First-principles data

## Nb$_2$In$_2$C (space group P-3m1, trigonal)
r²SCAN results
theoretical band gap: 0.0 eV

## Zr$_5$CuSn$_3$(10-12) (space group P6$_3$/mcm, hexagonal)
r²SCAN results
work function: 4.0 eV

## Cl–Si(O)–CH2–Si–Br dimers at +1% strain
PBE results
strain and crowding energy: 1.56 eV per dimer
ionisation energy: 5.29 eV

## TiBH (space group Cmcm)
r²SCAN results
formation energy: -0.7 eV/atom

## CaRuP (space group P4/nmm), (001) surface
PET-MAD results
transition-state energy for splitting N2 by a learned potential, which relaxed the structures: 1.32 eV
adsorption energy of whole N2 by a learned potential, which relaxed the structures: -0.36 eV
energy of N2's fragments side by side by a learned potential, which relaxed the structures: 0.22 eV

## Ba$_2$IrPt$_2$(010) (space group Cmce, orthorhombic)
r²SCAN results
surface energy: 0.6 J/m2

## TiMo3 (space group Pm-3n)
r²SCAN results
volume: 16 Å³/atom

## CdSe$_2$O$_5$ (space group C2/c, monoclinic)
r²SCAN results
density: 4.79 g/cm³
energy above competing phases: -11 meV/atom
cohesive energy: 3.52 eV/atom

## Rb$_4$CuCl$_5$ (space group C2/m, monoclinic)
DD-r2SCANH with spin-orbit coupling results
excess of the least direct gap over the band gap by DD-r2SCANH: 0.06 eV

## AcGaGe(20-23) (space group P6/mmm, hexagonal)
r²SCAN results
surface energy: 0.9 J/m2

## Ca$_3$Be$_2$As$_2$S$_2$ (space group R-3m, rhombohedral)
r²SCAN results
density: 3.24 g/cm³
energy above competing phases: 8 meV/atom
cohesive energy: 4.34 eV/atom

## CsNaS (space group P4/nmm, tetragonal)
r2SCAN+rVV10 results
volume: 29 Å³/atom
measured: volume 30.43 Å³/atom (diffraction)

## Hf$_2$N$_2$S(001) (space group Immm, orthorhombic)
r2SCAN+rVV10 results
remark: may be polar
surface energy: 2.7 J/m2

## BiHgO$_2$Cl(010) (space group Cmcm, orthorhombic)
r2SCAN+rVV10 results
semilocal ionisation energy: 6.51 eV
semilocal electron affinity: 5.66 eV

## Zr$_2$Ir$_2$Zn(112) (space group Immm, orthorhombic)
r²SCAN results
surface energy: 1.7 J/m2

## Hf$_2$Hg(103) (space group I4/mmm, tetragonal)
r2SCAN+rVV10 results
work function: 4.4 eV